Computed values

Q: What does r2SCAN+D4 give for Ag5BrI4 (I4/mmm) (-1% biaxial strain in the (110) plane)?
A: The mean atomic volume is 27.1 A^3/atom.

Task: estimate the DFT-PBEsol result for Ag3NiIn2 (No. 6).
Answer: mean atomic volume 17.0 A^3/atom

Q: What does PET-MAD-S 1.6 (machine-learned potential) give for Sc3AgZn3Si2 (No. 189)?
A: The mean atomic volume is 16.9 A^3/atom.

Task: estimate the HSE03 result for Cu2SnS3 (No. 44) (under 12 GPa).
Answer: mean atomic volume 17.9 A^3/atom
As measured, Cu2SnS3 (Cc) at ambient pressure has a volume of 20.11 Å³/atom (diffraction).

Task: estimate the DFT-r2SCAN result for Cu4SSeTe2 (No. 156).
Answer: mean atomic volume 21.5 A^3/atom

Q: What does DFT (LDA) give for InAl4P2Sb3 (No. 8)?
A: The mean atomic volume is 25.5 A^3/atom.

Q: What does TM give for In2ZrCl6 (P-3m1)?
A: The mean atomic volume is 26.4 A^3/atom.

Task: estimate the BEEF-vdW result for Zr3MnO (No. 221).
Answer: mean atomic volume 17.7 A^3/atom

Task: estimate the rVV10 result for ordered P2Se0.75S0.25 (No. 1).
Answer: mean atomic volume 23.8 A^3/atom

Q: What does DFT-r2SCAN give for SrCu2Si2 (No. 139)?
A: The mean atomic volume is 17.2 A^3/atom.
In experiments on it, the volume is 17.64 Å³/atom (diffraction).

Task: estimate the DFT-r2SCAN result for KRbLi2Te2 (No. 99).
Answer: mean atomic volume 31.4 A^3/atom

Task: estimate the DFT-r2SCAN result for GaB (R3m).
Answer: mean atomic volume 12.1 A^3/atom

Q: What does HSEsol give for Zr3Li3Cu2 (No. 189)?
A: The mean atomic volume is 18.2 A^3/atom.

Q: What does DFT-HSE06 give for Zn2GeO4 (I-42m)?
A: The mean atomic volume is 13.3 A^3/atom.
Experiment gives Zn2GeO4 (R-3) a volume of 13.41 Å³/atom (diffraction).

Task: estimate the DFT-r2SCAN result for AlBiO3 (C2/m) (+2% biaxial strain in the (001) plane).
Answer: mean atomic volume 12.4 A^3/atom

Q: What does vdW-DF3-opt1 give for Ca2SSe (R3m)?
A: The mean atomic volume is 24.0 A^3/atom.